First-principles data

When Mg2VWO6 (#1) is calculated with r2SCAN+U, the V/N is 11 Å3/atom.
We ran r²SCAN on ordered Hf0.875Ti0.125O2 (#1) and found that its V/N is 11 Å3/atom.
We ran r²SCAN on MgMnGe (#129) and found that its V/N is 18 Å3/atom. In experiments on MgMnGe (P4/nmm), the volume is 17.14 Å³/atom (diffraction).
We ran r²SCAN on Re2MnCuSi5 (#44) and found that its V/N is 12 Å3/atom.
When Mg2ScAsSe2 (P3m1) is calculated with r2SCAN+rVV10, the V/N is 21 Å3/atom.
When W5IrC4 (#187) is calculated with r²SCAN, the V/N is 11 Å3/atom.
We ran r2SCAN+U+rVV10 on Mg2TiCl6 (#162) and found that its V/N is 22 Å3/atom.
When CuTi6Nb3O20 (#13) (no spin) is calculated with HSE06, the V/N is 11 Å3/atom.
When ZrW2O8 (C2/c) is calculated with HSE06, the V/N is 13 Å3/atom. Experiment gives ZrW2O8 (P213) a volume of 17.44 Å³/atom (diffraction).
We ran r²SCAN on NiP (P63/mmc) and found that its V/N is 12 Å3/atom. Measurements on NiP (Pbca) find a volume of 12.72 Å³/atom (diffraction).
We ran r²SCAN on CdSbAs (#33) and found that its V/N is 31 Å3/atom.
When Pt2B (#166) is calculated with rev-vdW-DF2, the V/N is 13 Å3/atom.